DFT results

LaCo (P2$_1$/m) by PBEsol (remark: doubtful: it relaxed to a cell whose proportions differ from the given one's by over 8%) -> V/N 21.0 Å3/atom
Cs$_2$CrF$_6$ (Fm$\bar{3}$m) by SevenNet-l3i5 (machine-learned potential) -> V/N 21.5 Å3/atom [experimental value: volume 20.40 Å³/atom (diffraction)]
HfPt$_2$S$_2$Se$_4$ (C2/m) by r2SCAN+D3(BJ) -> V/N 22.0 Å3/atom
Hf3ZrTi4Pd4 (I4mm) by r2SCAN -> V/N 17.7 Å3/atom
Mo$_2$P$_3$ (Amm2) by PET-MAD-S 1.6 (machine-learned potential) -> V/N 15.4 Å3/atom
TaSi$_2$C$_3$ (Cmc2$_1$) by SevenNet-l3i5 (machine-learned potential) -> V/N 11.7 Å3/atom
BaTiS$_4$ (C2/c) by r2SCAN -> V/N 28.0 Å3/atom
ordered In$_{0.25}$Al$_{0.625}$Ga$_{0.125}$Se$_{0.5}$S$_{0.5}$ (Cm) by rVV10 -> V/N 25.0 Å3/atom